Computed values

We ran r2SCAN on NiSnS (space group Pca2₁) and found that its mean atomic volume is 17.0 Å³/atom.
When KH2SCl (space group Pmma) is calculated with r2SCAN+rVV10, the mean atomic volume is 22.5 Å³/atom.
We ran r2SCAN+rVV10 on CsGdCdSe3 (space group Cmcm) and found that its mean atomic volume is 31.4 Å³/atom. When it is measured, the volume is 31.48 Å³/atom (153 K, diffraction).
We ran r2SCAN on SrMg6Ag4 (space group P-6m2) and found that its mean atomic volume is 22.1 Å³/atom.
When Rb₂LaPaS₄ (space group P2/m) is calculated with r2SCAN+rVV10, the mean atomic volume is 29.0 Å³/atom.
We ran r2SCAN+rVV10 on C₁₆H₁₁F₃O (space group P-1) and found that its mean atomic volume is 9.6 Å³/atom.
When Cs3Pb2CdCl9 (space group P-3m1) is calculated with r2SCAN+rVV10, the mean atomic volume is 33.0 Å³/atom.
We ran r2SCAN on HfPtGa (space group P-62m) and found that its mean atomic volume is 17.3 Å³/atom.
When Tl₂CeU₂S₆ (space group C2/m) is calculated with r2SCAN+rVV10, the mean atomic volume is 29.4 Å³/atom.
When Mg₅PdAu₆ (space group Immm) is calculated with r2SCAN, the mean atomic volume is 17.1 Å³/atom.
When ScMgCo (space group I4mm) is calculated with r2SCAN, the mean atomic volume is 18.0 Å³/atom.
When Pu₅Ga₃ (space group I4/mcm) is calculated with r2SCAN, the mean atomic volume is 23.9 Å³/atom.